DFT results

Formula	Space group	System	Theory	Remark	Result	experimental value
Ag2Ga2SeSTe2	#5	-	DFT (LDA)	-	ΔE_mix vs. I212121 AgGaSeTe and I212121 AgGaSTe -1.387 meV/atom	-
Sr3Se2Te	#164	-	DFT (LDA)	-	hole effective mass (harmonic mean over directions) 0.407 m0; Voigt–Reuss–Hill shear modulus 28.39 GPa; VRH-averaged elastic modulus E 70.66 GPa; C11 81.49 GPa; C12 23.57 GPa	-
B2 NiMn	Pm-3m	+1.5% uniaxial strain along [001]	DFT-PBEsol	-	density of electronic states g(E) within roughly 0.2 eV on either side of the Fermi level 0.776 states/eV per atom; average Fermi velocity 3.270 10⁵ m/s; spin polarisation in the vicinity of the Fermi level -63.37 %; maximum site-projected spin moment 3.425 Bohr magnetons; elastic strain energy -0.120 meV/atom; axial stress under uniaxial loading (tensile positive) 0.251 GPa	-
Ti2AlC	#166	-	OFR2	-	average volume per atom 14 Å³ per atom	-
Pb4CdSnTe6	#164	-	N12	-	hole effective mass (harmonic mean over directions) 0.168 m0	-
MnNi2Pt9	#164	-	MACE-MPA-0 (machine-learned potential)	-	polycrystalline shear wave velocity 2.091 km s⁻¹; θD from the mean sound velocity 284.9 K	-
Ca2AlNbO6	Fm-3m	-	B1WC	-	computed band gap Eg 4.5 eV	-
Ba2Nb2O7	#12	-	DFT-r2SCAN	-	wavenumber of the lowest-lying optical phonon at the Brillouin zone centre (negative if imaginary) 56.23 cm⁻¹; average high-frequency dielectric constant 3.103; directionally averaged long-wavelength refractive index 1.762	-
Zr5Co	#123	shear strain of +1.5% between the [100] and [001] directions	EAM (force field)	-	wavenumber of the lowest-lying optical phonon at the Brillouin zone centre (negative if imaginary) 76.00 cm⁻¹	-
Ni2SiO4	Fd-3m	-	DFT-PBEsol	-	maximum site-projected spin moment 1.577 Bohr magnetons	Ni2SiO4 (Pnma): ordered moment = 2.03 μB (for Ni, 2 K, neutron powder diffraction)
Ta3Cr	P4/mmm	+2% biaxial strain in the (100) plane	DFT-PBEsol	-	density of electronic states g(E) within roughly 0.2 eV on either side of the Fermi level 1.177 states/eV per atom; average Fermi velocity 4.416 10⁵ m/s; elastic strain energy 8.779 meV/atom; average in-plane stress (tensile positive) 4.551 GPa	-
TiAuIn2	#123	-2.4% axial strain in the [001] direction	DFT-PBEsol	-	density of electronic states g(E) within roughly 0.2 eV on either side of the Fermi level 0.523 states/eV per atom; average Fermi velocity 4.352 10⁵ m/s; elastic strain energy 3.461 meV/atom; axial stress under uniaxial loading (tensile positive) -2.440 GPa	-
Ag3Au2Zn	#123	-	BLYP	-	density of electronic states g(E) within roughly 0.2 eV on either side of the Fermi level 0.308 states/eV per atom	-
BaAlIn3	I4mm	-	DFT-r2SCAN	-	computed band gap Eg 0.0 eV	-
RbAgTe	#187	-	DFT (LDA)	-	ΔEf -0.6 eV/atom	-
NaInTiF6	#149	-	HISS	-	wavenumber of the lowest-lying optical phonon at the Brillouin zone centre (negative if imaginary) 44.25 cm⁻¹	-
Cd3HgZn2Te6	#156	-	DFT-r2SCAN	-	ΔEf -0.5 eV/atom	-
Be2TeSe	#65	-	PET-MAD-S 1.6 (machine-learned potential)	-	average volume per atom 21 Å³ per atom	-
delafossite copper(I) aluminate	#166	under biaxial strain of -3% in the (11-20) plane	DFT-PBEsol	-	elastic strain energy 29.67 meV/atom; average in-plane stress (tensile positive) -16.33 GPa	-
ZrTa2CN2	#107	-	PET-MAD-S 1.6 (machine-learned potential)	-	C44 94.48 GPa; VRH Poisson's ratio 0.276; isotropic aggregate VP 5.892 km s⁻¹; polycrystalline shear wave velocity 3.279 km s⁻¹; θD from the mean sound velocity 482.8 K	-
CsCuC2	P42/mmc	-0.75% uniaxial strain along [110]	PET-OMAD-S (machine-learned potential)	-	elastic strain energy 0.048 meV/atom; axial stress under uniaxial loading (tensile positive) -0.055 GPa	-
K2ScH5	#123	-	vdW-DF3-opt1	-	wavenumber of the lowest-lying optical phonon at the Brillouin zone centre (negative if imaginary) -131.5 cm⁻¹	-
NbTi2CN2	#38	-	SCAN	-	computed band gap Eg 0.0 eV	-
CsClF6	#148	under biaxial strain of -1.6% in the (0001) plane	DD-RSH-CAM+SOC	-	computed Eg (direct) 6.968 eV	-
lanthanum disulfide (LaS2)	#28	-	DFT-r2SCAN	-	average volume per atom 23 Å³ per atom	LaS2 (Pnma): volume = 22.93 Å³/atom (diffraction)
HfZrMo2N4	P2/m	-	DFT-r2SCAN	-	ΔEf -1.0 eV/atom	-
Zr2VN	Immm	-	DFT-HSE06	doubtful: it includes the strain energy of another functional's geometry	ΔEf -0.9 eV/atom	-
Cs2SrCaH6	Fm-3m	-	DFT-HSE06	-	average volume per atom 21 Å³ per atom	-
LaTeO3F	#2	+1% axial strain in the [100] direction	DFT-r2SCAN	-	wavenumber of the lowest-lying optical phonon at the Brillouin zone centre (negative if imaginary) 36.87 cm⁻¹; average high-frequency dielectric constant 3.048; directionally averaged long-wavelength refractive index 1.746	-
CaOBr	#12	-	DFT (LDA)	doubtful	CBM effective mass 1.33 m0	-
Li5NBr2	Immm	-	DFT (LDA)	-	ε(0) 8	-
Sr2ScO3Cl	#129	[110] axis strained by +3%, remaining dimensions unchanged	DFT-r2SCAN	-	elastic strain energy 8.361 meV/atom; axial stress under uniaxial loading (tensile positive) 5.160 GPa	-